Calculated properties

Within PET-OMat-S (machine-learned potential), tetragonal AsNbSi (space group P4/nmm) (at p = 4 GPa) is found to have a V/N of 16.0 A^3/atom. Measurements on AsNbSi (P4/nmm) at ambient pressure find a volume of 16.04 Å³/atom (diffraction).

breithauptite (NiSb) was studied in DFT-PBEsol, where its V/N equals 16.8 A^3/atom. In the lab, it shows a volume of 17.22 Å³/atom (diffraction).